First-principles data

* K₂Hg₃Sn₂S₈ (space group #41): SCAN a 19.679 Å, b 10.048 Å, c-axis lattice parameter 8.518 Å [experiment: a = 19.563, b = 9.853, c = 8.467 Å (single crystal, single-crystal X-ray diffraction, on the paper's own axes)]